Calculated properties

ZrLi₂Cl₆ [R3̄] / optB88-vdW (remark: without LO-TO splitting) / highest zone-center phonon 342 cm⁻¹
FeRb₂Br₄ [I4/mmm] / MACE-MPA-0 (machine-learned potential) (remark: not the ground state; without LO-TO splitting) / highest zone-center phonon 133 cm⁻¹
Au6P3Te2Se [Cm] / r²SCAN (remark: without LO-TO splitting) / highest zone-center phonon 310 cm⁻¹
InMgBr₂Cl [P4/mmm], +1% strain applied along the [110] axis / HSE (remark: without LO-TO splitting) / highest zone-center phonon 309 cm⁻¹
Ru₂YLaGe₂Si₄ [Amm2] / GGA-PBEsol (remark: without LO-TO splitting) / highest zone-center phonon 441 cm⁻¹
GaNi₂Cu₂Zr [Imm2], (001) biaxial strain, ε = -1% / GGA-PBEsol (remark: without LO-TO splitting) / highest zone-center phonon 381 cm⁻¹
Ti6Sc2O [P-3m1] / HSE (remark: without LO-TO splitting) / highest zone-center phonon 442 cm⁻¹
CuPdLa₂Ge₂ [P6̄m2], +2.4% strain applied along the [11̄00] axis / r²SCAN (remark: without LO-TO splitting) / highest zone-center phonon 219 cm⁻¹
Zn₄CdSeTe₄ [R3m], (101̄0) biaxial strain, ε = +1.2% / Stillinger-Weber (force field) (remark: without LO-TO splitting) / highest zone-center phonon 298 cm⁻¹
AgLaSSe [R3̄m] / MACE-MPA-0 (machine-learned potential) (remark: without LO-TO splitting) / highest zone-center phonon 248 cm⁻¹
HfCoP [P-6m2] / r²SCAN (remark: without LO-TO splitting) / highest zone-center phonon 432 cm⁻¹
4H-ZnS [P63mc], at 2.5 GPa / GGA-PBEsol (remark: without LO-TO splitting) / highest zone-center phonon 351 cm⁻¹; vs measured: ZnS (F-43m) at ambient pressure: highest zone-centre phonon 277.5 cm⁻¹ (16 K, Raman scattering)